Simulation summary

Calculations on Sr₂NaLaIr (P4/mmm, no. 123) with r2SCAN-L yield a density of states N(E) averaged over approximately E_F ± 0.2 eV of 0.627 states/eV per atom.

With r2SCAN, we obtain for Nb5Mo (Cmmm) (-2.4% uniaxial strain along [010]) a calculated VBM–CBM gap of 0.00 eV.

Calculations on LiAl₃ (Cmmm, no. 65) with r2SCAN yield a ρ of 2.263 g/cm^3, a ⟨d_NN⟩ of 2.785 Å, a lattice constant a of 5.571 Å, a lattice parameter b of 8.122 Å, a unit-cell parameter c of 2.850 Å and an average distance from the Li site to its 12 nearest neighbors of 2.836 Å.

With PBEsol, we obtain for barium bismuthate (R3, no. 146) a mean atomic volume of 17.9 Å3/atom. When BaBiO3 (C2/m) is measured, the volume is 16.35 Å³/atom (diffraction).

With PET-OMAD-S (machine-learned potential), we obtain for RuRhPtAl3 (Amm2) (+1.5% biaxial strain in the (001) plane) an energy difference ΔE with respect to the unstrained lattice of 6.053 meV per atom and a mean in-plane stress σ_∥ (positive = tensile) of 4.678 GPa.

With r2SCAN, we obtain for CaHfO3 (R3c) a min. optical phonon freq. at Γ (imag. as negative) of 160.8 1/cm.

With r2SCAN, we obtain for BaGaSiF (P4/nmm, no. 129) a formation energy from the elements of -1.75 eV atom⁻¹.

Calculations on titanium tritelluride (P2₁/m, no. 11) with BEEF-vdW yield a density of states N(E) averaged over approximately E_F ± 0.4 eV of 0.402 states/eV per atom.

With PBEsol, we obtain for Ta3Sb2 (R-3m) a density of states N(E) averaged over approximately E_F ± 0.2 eV of 0.602 states/eV per atom, a shear modulus (VRH average) of 45.84 GPa, an E_VRH of 124.1 GPa, an elastic tensor component C11 of 255.9 GPa, an elastic tensor component C12 of 127.8 GPa and an elastic tensor component C13 of 74.72 GPa.

Calculations on ScSb₂Se₄Br (C2/m, no. 12) with PBEsol yield a formation energy from the elements of -0.80 eV atom⁻¹.

Calculations on Hg₂Zn₂S₃Se (R3m, no. 160) with Stillinger-Weber (force field) yield an elastic tensor component C44 of 27.07 GPa, a Hill-averaged Poisson ratio of 0.329, an aggregate compressional wave velocity V_P of 4.258 km s⁻¹, a v_t (polycrystal) of 2.150 km s⁻¹ and a θ_D^el of 251.4 K.

Calculations on CaMgZn₂Al (I4̄m2, no. 119) with SG4 yield a mean atomic volume of 20.3 Å3/atom.

With r2SCAN, we obtain for InAlSb2 (R3m) a min. optical phonon freq. at Γ (imag. as negative) of 31.33 1/cm.

With HSE06, we obtain for A15 Cr₃Pt (Pm3̄n, no. 223) (under 1.5 GPa) (remark: doubtful: the run may have ended in a false, metastable or unconverged electronic or spin state) a min. optical phonon freq. at Γ (imag. as negative) of -391.9 1/cm.

With HSE06, we obtain for HfZrNbTe6 (P3m1) (+1.6% biaxial strain in the (0001) plane) a calculated VBM–CBM gap of 0.00 eV.

Calculations on MgCd2Se3 (Cmc21) (+2% biaxial strain in the (001) plane, other dimensions held) with r2SCAN yield an energy difference ΔE with respect to the unstrained lattice of 7.737 meV per atom and a mean in-plane stress σ_∥ (positive = tensile) of 2.124 GPa.

Calculations on La₂AuGe (Fm3̄m, no. 225) with HSE06 (remark: without LO-TO splitting) yield a highest Γ-point phonon frequency of 117 1/cm.

Calculations on Sr₂BiTaO₆ (R3̄, no. 148) with SG4 yield a one-third of the trace of the high-frequency dielectric tensor of 5.506, a zero-frequency electronic refractive index (directional average) of 2.347 and an extraordinary minus ordinary refractive index of -0.039.

Calculations on TaWNb₂C₄ (P3m1, no. 156) with PBEsol yield a compression modulus of 319 GPa.

With LAK, we obtain for Zr₂AgIn (Pmmm, no. 47) a calculated VBM–CBM gap of 0.00 eV.

Calculations on Zr₄Mo (C2/m, no. 12) with PET-OMAD-S (machine-learned potential) yield a mean atomic volume of 20.4 Å3/atom.

Calculations on CaLaPb₆ (Fm3̄m, no. 225) with PET-OMAD-S (machine-learned potential) yield a mean atomic volume of 29.3 Å3/atom.

With rVV10, we obtain for anti-CdI2-type dititanium oxide a density of states N(E) averaged over approximately E_F ± 0.2 eV of 0.360 states/eV per atom and an avg. Fermi velocity v_F of 3.809 10⁵ m/s.

Calculations on corundum-type indium oxide (biaxial ε_∥ = -0.75%, (112̄0) plane) with LDA yield an energy difference ΔE with respect to the unstrained lattice of 1.102 meV per atom and a mean in-plane stress σ_∥ (positive = tensile) of -1.893 GPa.